First-principles data

rhombohedral AgNaCl2 (silver sodium chloride) in #166 by GGA-PBEsol (remark: without LO-TO splitting) → highest zone-center phonon frequency 186 cm-1
cubic AsNa3S4 in #215 by GGA-PBEsol (remark: without LO-TO splitting) → highest zone-center phonon frequency 412 cm-1
orthorhombic BC2N in #17 by GGA-PBEsol (remark: without LO-TO splitting) → highest zone-center phonon frequency 1241 cm-1
MgZnO2 in P-4m2, -1.2% biaxial strain in the (100) plane by DFT-LDA (remark: doubtful; without LO-TO splitting) → highest zone-center phonon frequency 571 cm-1
Ge3SiO8 in C2, -1.6% biaxial strain in the (010) plane by GGA-PBE (remark: without LO-TO splitting) → highest zone-center phonon frequency 1024 cm-1
RhIrO4 in Cmmm, at 16 GPa by GGA-PBEsol (remark: without LO-TO splitting) → highest zone-center phonon frequency 825 cm-1
Mg2Ni3O8 in P63mc by GGA-PBEsol (remark: without LO-TO splitting) → highest zone-center phonon frequency 726 cm-1
rhombohedral YSc3InN5 (yttrium scandium indium nitride) in #160 by r²SCAN (remark: without LO-TO splitting) → highest zone-center phonon frequency 638 cm-1
AlB2-type NbB2 in P6/mmm, +1% uniaxial strain along [0001] by GGA-PBEsol (remark: without LO-TO splitting) → highest zone-center phonon frequency 822 cm-1
trigonal SeTeZn2 in #156 by PET-OMat-S (machine-learned potential) (remark: without LO-TO splitting) → highest zone-center phonon frequency 196 cm-1
4H-SiC in P63mc, at 3 GPa by GGA-PBEsol (remark: without LO-TO splitting) → highest zone-center phonon frequency 923 cm-1; vs expt.: SiC (3-layer polytype, F-43m) at ambient pressure: highest zone-centre phonon = 795 cm⁻¹ (Raman)
WVSi in I4mm by PET-OMat-S (machine-learned potential) (remark: without LO-TO splitting) → highest zone-center phonon frequency 353 cm-1
wurtzite BeO in #186, +1% biaxial strain in the (0001) plane, other dimensions held by GGA-PBEsol (remark: without LO-TO splitting) → highest zone-center phonon frequency 857 cm-1; vs expt.: unstrained BeO (bromellite, P63mc): highest zone-centre phonon = 1097 cm⁻¹ (Raman)
orthorhombic Ga3AlP4 (gallium aluminum phosphide) in #25, +2.25% shear strain between [100] and [010] by GGA-PBEsol (remark: without LO-TO splitting) → highest zone-center phonon frequency 442 cm-1
cubic Cd4O8SiSn in #216 by SevenNet-0+D3(BJ) (machine-learned potential) (remark: without LO-TO splitting) → highest zone-center phonon frequency 749 cm-1
WS2, sheet, +1% biaxial strain in its plane by GGA-PBE (remark: without LO-TO splitting) → highest zone-center phonon frequency 422 cm-1
orthorhombic LaScO3 in Pnma, +4.5% uniaxial strain along [100] by GGA-PBEsol (remark: without LO-TO splitting) → highest zone-center phonon frequency 640 cm-1
trigonal Hg3STe2 in #156, +1.5% uniaxial strain along [0001], other dimensions held by PBE+D3 (remark: without LO-TO splitting) → highest zone-center phonon frequency 230 cm-1
trigonal C3Ge3Si5Sn in #156 by SevenNet-0 (machine-learned potential) (remark: doubtful: it relaxed to a cell whose proportions differ from the given one's by over 8%; without LO-TO splitting) → highest zone-center phonon frequency 829 cm-1
rock-salt AgCl in #225, on the lattice of NaCl by GGA-PBE (remark: without LO-TO splitting) → highest zone-center phonon frequency 72 cm-1; vs expt.: unstrained AgCl (Fm-3m): highest zone-centre phonon = 119 cm⁻¹ (25 K, far-infrared reflection)
cubic intermetallic CoPtAl in #216 by SevenNet-0 (machine-learned potential) (remark: without LO-TO splitting) → highest zone-center phonon frequency 250 cm-1
β-ClNZr, at 4.5 GPa by PBE+D3(BJ) (remark: without LO-TO splitting) → highest zone-center phonon frequency 620 cm-1; vs expt.: ClNZr (R-3m) at ambient pressure: highest zone-centre phonon = 605 cm⁻¹ (Raman scattering)
orthorhombic C in #69, +3% shear strain between [010] and [001] by GFN1-xTB (tight binding) (remark: without LO-TO splitting) → highest zone-center phonon frequency 1501 cm-1; vs expt.: C (Fmmm): highest zone-centre phonon = 1584 cm⁻¹ (nanostructure, Raman)
hexagonal CoSe (cobalt selenide) in #194, at 3 GPa by GGA-PBE (remark: without LO-TO splitting) → highest zone-center phonon frequency 235 cm-1
monoclinic CuInCl4 (copper indium chloride) in #10 by PET-OMAD-S+D3(BJ) (machine-learned potential) (remark: without LO-TO splitting) → highest zone-center phonon frequency 291 cm-1
wurtzite InN in P63mc, +1.5% uniaxial strain along [1-100] by PET-OMat-S (machine-learned potential) (remark: without LO-TO splitting) → highest zone-center phonon frequency 532 cm-1; vs expt.: InN (F-43m): highest zone-centre phonon = 457 cm⁻¹ (film, Raman scattering)
orthorhombic Cu3GeTe in #47 by PET-OMAD-S (machine-learned potential) (remark: without LO-TO splitting) → highest zone-center phonon frequency 301 cm-1
rhombohedral HgPbSTe in #160, on the lattice of CdPbSTe by GGA-PBEsol (remark: without LO-TO splitting) → highest zone-center phonon frequency 171 cm-1
orthorhombic GePdRuSi in #31 by PET-OMat-S (machine-learned potential) (remark: without LO-TO splitting) → highest zone-center phonon frequency 378 cm-1
Ga2S3 (gallium sulfide), two-dimensional structure by PET-OMat-S (machine-learned potential) (remark: without LO-TO splitting) → highest zone-center phonon frequency 331 cm-1
orthorhombic PbBr2 (lead bromide) in #62, on the lattice of PbCl2 by GGA-PBEsol (remark: without LO-TO splitting) → highest zone-center phonon frequency 164 cm-1
cubic intermetallic Li2InSn in #225, at 2 GPa by PET-OMAD-S (machine-learned potential) (remark: without LO-TO splitting) → highest zone-center phonon frequency 315 cm-1